At the r2SCAN meta-GGA level, Ta4Ir5Ga intermetallic (C2/m) shows a formation enthalpy of -0.61 eV atom⁻¹.
At the r2SCANh level, Ba7Ge2S6 (Imm2) shows a formation enthalpy of -2.02 eV atom⁻¹.
According to r2SCAN meta-GGA, the platinum telluride Pt3Te8 (R-3) has a formation enthalpy of -0.25 eV atom⁻¹.
According to r2SCAN+rVV10, Ba3CsIrO13RbTa3 (Cmcm) has a formation enthalpy of -2.85 eV atom⁻¹.
According to r2SCAN+rVV10, ordered WTe0.5S1.5 (P63/mmc) has a formation enthalpy of -0.69 eV atom⁻¹.
At the r2SCAN meta-GGA level, the cesium rhodium oxide CsRhO2 (P63/mmc) shows a formation enthalpy of -1.05 eV atom⁻¹.
According to r2SCAN meta-GGA, Al3BC3 (P63/mmc) has a formation enthalpy of -0.21 eV atom⁻¹.
At the r2SCAN meta-GGA level, AlLaO6SrTi (P4mm) shows a formation enthalpy of -3.54 eV atom⁻¹.
According to r2SCAN meta-GGA, Er2ZrNi2 intermetallic (P-1) has a formation enthalpy of -0.34 eV atom⁻¹.
According to r2SCAN meta-GGA, the manganese aluminum boride MnAlB4 (Pbam) has a formation enthalpy of -0.07 eV atom⁻¹.
At the HSEsol level, Sr2ZrTiN4 (P4/nmm) shows a formation enthalpy of -1.53 eV atom⁻¹.
At the HSEsol level, Sr4PbO5 (I4) shows a formation enthalpy of -2.49 eV atom⁻¹.
At the r2SCAN+rVV10 level, the silver titanium tin sulfide Ag12Ti5SnS18 (C2221) shows a formation enthalpy of -0.72 eV atom⁻¹.
When V2O5 (Pmmn) is measured, the formation enthalpy is -1551.3 kJ/mol (298 K). At the r2SCAN+D4 level, vanadium(V) oxide (C2/m) shows a formation enthalpy of -2.46 eV atom⁻¹.
At the r2SCAN meta-GGA level, HfTa2 intermetallic (C2/m) shows a formation enthalpy of 0.10 eV atom⁻¹.
Experimentally, ZrSiO4 (I41/amd) has a formation enthalpy of -2034 kJ/mol. According to PBE0, ZrSiO4 (I41/amd) has a formation enthalpy of -3.30 eV atom⁻¹.
In the lab, Sm2O3 (C2/m) shows a formation enthalpy of -433.9 kcal/mol (monoclinic, 298.15 K). According to r2SCANh, B-type samaria has a formation enthalpy of -3.75 eV atom⁻¹.
At the r2SCAN+rVV10 level, As5Au2CsLa8Sn2Te2 (R-3m) shows a formation enthalpy of -1.52 eV atom⁻¹.
According to r2SCAN meta-GGA, CoIrSi2 (P21/m) has a formation enthalpy of -0.56 eV atom⁻¹.
At the r2SCAN meta-GGA level, Ba2O11Te2V2 (P21/m) shows a formation enthalpy of -2.34 eV atom⁻¹.
According to r2SCAN+rVV10, half-Heusler YPdSb (F-43m) has a formation enthalpy of -1.24 eV atom⁻¹.
At the r2SCAN+rVV10 level, the potassium scandium tantalum nitride KSc2Ta2N5 (R-3m) shows a formation enthalpy of -1.61 eV atom⁻¹.
According to r2SCAN+rVV10, Be2GeTe4 (I-42m) has a formation enthalpy of -0.26 eV atom⁻¹.
According to r2SCAN meta-GGA, NbBe3 intermetallic (P63/mmc) has a formation enthalpy of -0.17 eV atom⁻¹.